Calculated properties

| Crystal | Symmetry | Case | observed | Theory | Average volume per atom [Å3/atom] |
|---|---|---|---|---|---|
| fergusonite LuNbO4 | C2/c | - | - | PET-OMat-S (machine-learned potential) | 12.1 |
| ScY2AlGaN5 | Cm | - | - | SOGGA | 13.7 |
| Cs$_{2}$Cd$_{2}$AsBi | P4mm, #99 | - | - | LDA | 32.0 |
| cubic Bi1 Cs2 I6 In1 | Fm-3m | - | - | PBEsol | 47.4 |
| Y$_{2}$Ga$_{2}$Ge$_{2}$N | I4/mmm, #139 | pressurized to 5 GPa | - | r2SCAN | 17.8 |
| YSc$_{2}$Si$_{4}$ | Immm, #71 | - | - | PET-OMat-S (machine-learned potential) | 18.4 |
| NbCoGe | Pnma, #62 | +0.75% strain applied along the [001] axis | - | r2SCAN | 14.0 |
| In$_{5}$GaSb$_{6}$ | C222, #21 | - | - | r2SCAN | 34.1 |
| Ba$_{2}$CdReO$_{6}$ | Fm$\bar{3}$m, #225 | - | - | r2SCAN | 14.6 |
| layered perovskite strontium pyroniobate | Cmc2$_{1}$, #36 | -1.6% strain applied along the [001] axis | unstrained Sr2Nb2O7 (Cmc21): volume = 13.58 Å³/atom (diffraction) | r2SCAN | 13.8 |
| Ag$_{5}$Si | P$\bar{6}$2m, #189 | - | - | MACE-MPA-0 (machine-learned potential) | 17.4 |
| Zn$_{2}$HgS$_{2}$Te | I$\bar{4}$m2, #119 | - | - | HSE06 | 24.8 |
| FePt$_{4}$Pd$_{3}$ | I4/mmm, #139 | - | - | r²SCAN-L | 15.2 |
| Co$_{4}$Pd | R$\bar{3}$m, #166 | - | - | MACE-MPA-0 (machine-learned potential) | 12.0 |
| Li2CdSTe | P3m1 | +1.5% biaxial strain in the (0001) plane | - | r2SCAN | 22.9 |
| CuInSbSe4 | Imma | - | - | HSE06 | 24.6 |
| BiSbSe$_{4}$ | P$\bar{1}$, #2 | - | - | rev-vdW-DF2 | 28.7 |
| niobium dioxide | I4$_{1}$/amd, #141 | - | NbO2 (I41/a): volume = 11.72 Å³/atom (diffraction) | HSE06 | 11.6 |
| Nb2RuMo | P4/mmm | - | - | LDA | 15.5 |
| Mo2VSe6 | C2/m | - | - | r²SCAN+rVV10 | 21.2 |
| SbNS2Cl6 | Immm | - | volume = 26.22 Å³/atom (diffraction) | r²SCAN+D3(BJ) | 25.3 |
| BaTiAs$_{2}$O$_{8}$ | C2/m, #12 | - | - | MACE-MPA-0 (machine-learned potential) | 15.7 |
| tin(IV) selenide | C2/c, #15 | - | SnSe2 (P-3m1): volume = 25.73 Å³/atom (diffraction) | r2SCAN | 33.0 |
| Ti$_{4}$NiCu$_{3}$ | Pmm2, #25 | - | - | r2SCAN | 13.9 |